1T-germanium(IV) sulfide [P-3m1, No. 164]
functional: r2SCAN+D4
volume per atom: 20 Å³/atom
lab value: GeS2 (I-42d): volume 22.88 Å³/atom (diffraction)

tetragonal WTiK2N4 [I-4, No. 82], temperature: 300, bands: hse06, carriers: holes, doping: 19
functional: AMSET (r2SCAN's bands fitted to HSE06's, with spin-orbit coupling)
thermoelectric power from AMSET for 10¹⁹ holes/cm³ at 300 K: 314 uV/K

PdSbSe [P213]
functional: r2SCAN with spin-orbit coupling
mean spin-splitting energy ⟨ΔE⟩ at EF (r²SCAN): 21 meV

cubic InAu2Lu [Fm-3m, No. 225]
functional: anisotropic Eliashberg theory in PBEsol
superconducting critical temperature Tc (anisotropic Migdal–Eliashberg): 1.2 K

orthorhombic ZnCdNa2P2 [Pmmn, No. 59]
functional: r2SCAN
high-frequency dielectric constant ε∞ (r2SCAN): 8.77

tetragonal CdNa2F4 [I-42d, No. 122]
functional: HSE06, on the structure from r2SCAN, of the electrons alone, at long wavelengths
index of refraction calculated with HSE06: 1.472
HSE06-calculated refractive-index anisotropy Δn: 0.022

wolframite InTaO4 [P2/c]
functional: r2SCAN+rVV10
magnetic moment: 0.0 Bohr magnetons per atom

trigonal Pb2BaCl6 [P31m, No. 157]
functional: vdW-DF-cx
volume per atom: 27 Å³/atom

trigonal Zn2Li5Si2 [P-3m1, No. 164]
functional: r2SCAN+rVV10
degree of current spin polarization (negative when minority-spin dominated): 0.0 %
vF (rms): 7.91 10⁵ m/s
smallest principal plasma frequency: 3.72 eV
ρλ product: 25.6 10⁻¹⁶ Ω m²
(ρλ)_min (best transport axis): 23.5 10⁻¹⁶ Ω m²
resistivity × electron MFP, worst axis: 31.1 10⁻¹⁶ Ω m²

rhombohedral GaInO3 [R-3, No. 148]
functional: r2SCAN
computed direct gap Eg^dir: 2.60 eV
lab value: GaInO3 (β-Ga2O3 type, C2/m): band gap 3.3 eV (approximate)

rhombohedral CdKAs3O6 [R3, No. 146]
functional: r2SCAN
computed direct gap Eg^dir: 3.49 eV

orthorhombic Bi2SiO5 (bismuth metasilicate) [Cmcm, No. 63]
functional: r2SCAN
theoretical density: 7.93 g/cm³
energy above the convex hull of competing phases: 15 meV/atom
cohesive energy: 4.91 eV/atom

cubic ZnPtY2 [Fm-3m, No. 225]
functional: r2SCAN
volume per atom: 22 Å³/atom

trigonal BeRu2O [P3m1, No. 156]
functional: r2SCAN
magnetic moment: 0.0 Bohr magnetons per atom

tetragonal AlRe [P4/nmm, No. 129]
functional: r2SCAN
magnetic moment: 0.0 Bohr magnetons per atom

rhombohedral WLiO3 [R3c, No. 161]
functional: r2SCAN, for the best-conducting or the mean polarisation
lowest plasmon energy for the electric field along the most conductive direction or averaged over directions: 2.55 eV

Li2Mg4S5 [P-3m1]
functional: time-dependent LDA
main peak position of the TDDFT energy-loss function: 17.1 eV

Na2CdSe2 [Ibam]
functional: r2SCAN+rVV10
volume per atom: 26 Å³/atom

orthorhombic GaHgAgSe3 [C2221, No. 20]
functional: r2SCAN
high-frequency dielectric constant ε∞ (r2SCAN): 7.88

LiMnAuTe2 [P3m1]
functional: r2SCAN+rVV10
magnetic moment: 0.0 Bohr magnetons per atom

Ba2SbF2 [I4/mmm]
functional: r2SCAN+rVV10
magnetic moment: 0.0 Bohr magnetons per atom

LuRuSi [Pnma]
functional: r2SCAN
solar absorptivity of a planar surface: 49 %
−ε1/ε2 at 633 nm: 0.00
optical reflectance for 633 nm light: 49 %
T_vis (daylight, 10 nm thick film): 26 %

half-Heusler yttrium palladium bismuthide [F-43m, No. 216]
functional: r2SCAN+rVV10
DOS effective mass of electrons mde: 2.39 m0
m*e along the lightest axis: 0.50 m0
m*e along the heaviest axis: 0.50 m0
splitting between the lowest and next conduction bands at the conduction band minimum: 1.90 eV
m*_DOS,h: 0.58 m0
smallest principal effective mass of holes: 0.20 m0

orthorhombic OsCoTh2Si2 [Imm2, No. 44]
functional: r2SCAN
theoretical density: 10.56 g/cm³
cohesive energy: 6.31 eV/atom
density of states at the Fermi level: 0.613 per eV per atom

tetragonal SnCd2Se4 [I-4, No. 82]
functional: HSE06
magnetic moment: 0.0 Bohr magnetons per atom

orthorhombic HgLi2Na5 [Pmma, No. 51]
functional: r2SCAN, for the best-conducting or the mean polarisation
lowest plasmon energy for the electric field along the most conductive direction or averaged over directions: 6.86 eV

rhombohedral Na2N3Cl [R-3m, No. 166]
functional: HSE06
computed direct gap Eg^dir: 5.78 eV

tetragonal TaHfTe [P4/nmm, No. 129]
functional: r2SCAN+rVV10
ωp (maximum over directions): 3.64 eV
mean in-plane plasma energy ħω_p: 3.64 eV

YInO3 [R-3]
functional: r2SCAN
theoretical density: 6.13 g/cm³
cohesive energy: 5.82 eV/atom

MgIBr [R3m]
functional: rev-vdW-DF2
formation energy from the elements: -1.3 eV/atom

rutile stannic oxide [P42/mnm, No. 136], temperature: 600, doping: 20
functional: r2SCAN's bands with HSE06's correction to the gap (with spin-orbit coupling)
computed band gap with SOC (negative for band overlap): 2.93 eV

rhombohedral SnTh2N2S2 [R-3m, No. 166]
functional: r2SCAN, averaged at 300 K
avg. mh*: 0.60 m0